{"compound": "Ga4NP2Sb", "space_group": "P-4m2", "method": "r2SCAN", "cell volume per atom [Å^3/atom]": 19.5}
{"compound": "orthorhombic SnCdBa", "space_group": "No. 44", "method": "r2SCAN", "D_calc [g/cm^3]": 6.349, "nearest-neighbor distance averaged over all atoms [Å]": 3.147, "cell length a [Å]": 5.265, "b-axis lattice constant [Å]": 8.563, "unit cell dimension c [Å]": 8.550, "average Cd-site bond length (3 nearest neighbors) [Å]": 2.995}
{"compound": "orthorhombic Ti₂NbHfC₄", "space_group": "No. 25", "method": "PBEsol", "cell volume per atom [Å^3/atom]": 10.8}
{"compound": "cubic BiRuNb", "space_group": "No. 216", "method": "PET-MAD-S 1.6 (machine-learned potential)", "polycrystalline P-wave velocity [km s⁻¹]": 4.619, "transverse acoustic velocity vT in polycrystalline form [km s⁻¹]": 2.132, "θD from the mean sound velocity [K]": 261.3}
{"compound": "monoclinic ReWMoS₅Te", "space_group": "No. 8", "method": "LDA", "E_form [eV per atom]": -0.79}
{"compound": "monoclinic Ga₂AlInAsSb₃", "space_group": "No. 6", "method": "r2SCAN+D3(BJ)", "E_form [eV per atom]": -0.23}
{"compound": "trigonal Ga₂In₄P₃As₃", "space_group": "No. 156", "system": "P = 4 GPa", "method": "r2SCAN50", "calculated lowest direct band-gap energy E_dir [eV]": 3.325}
{"compound": "tetragonal AgPt₈", "space_group": "No. 139", "method": "LDA", "cell volume per atom [Å^3/atom]": 14.9}
{"compound": "tetragonal ZnRhV", "space_group": "No. 129", "system": "-1% isotropic strain within the (001) plane", "method": "PET-OMAD-S (machine-learned potential)", "cell volume per atom [Å^3/atom]": 13.2}
{"compound": "cubic NbScSr₂O₆", "space_group": "No. 225", "method": "PBEsol", "remark": "doubtful", "hole conductivity effective mass (directional harmonic mean) [m₀]": 1.265}
{"compound": "orthorhombic Hg₃Sc₆CdMg₂", "space_group": "No. 65", "method": "WC", "mean density of states in a window of roughly ±0.4 eV centred on EF [states/eV per atom]": 1.018}
{"compound": "rhombohedral W₃Nb₂", "space_group": "No. 166", "method": "PBEsol", "second-order elastic constant C33 [GPa]": 387.9, "second-order elastic constant C44 [GPa]": 121.8, "Hill-averaged Poisson ratio": 0.323, "polycrystalline P-wave velocity [km s⁻¹]": 5.213, "transverse acoustic velocity vT in polycrystalline form [km s⁻¹]": 2.667, "θD from the mean sound velocity [K]": 351.0}
{"compound": "fergusonite LaNbO4", "space_group": "C2/c", "system": "+1.6% uniaxial strain along [001], other dimensions held", "measured": "unstrained LaNbO4 (monoclinic fergusonite, C2/c): band gap 4.35 eV (powder, UV-vis diffuse reflectance)", "method": "r2SCAN+rVV10+SOC", "calculated band-gap energy [eV]": 4.31}
{"compound": "tetragonal SnCs₂Cl₄IBr", "space_group": "No. 107", "method": "TM", "E_form [eV per atom]": -1.60}
{"compound": "monoclinic HfSiC₂", "space_group": "No. 8", "method": "r2SCAN-L", "calculated band-gap energy [eV]": 1.08}
{"compound": "cubic AlCoNiTi", "space_group": "No. 216", "system": "P = 8 GPa", "method": "HSE06", "cell volume per atom [Å^3/atom]": 11.7}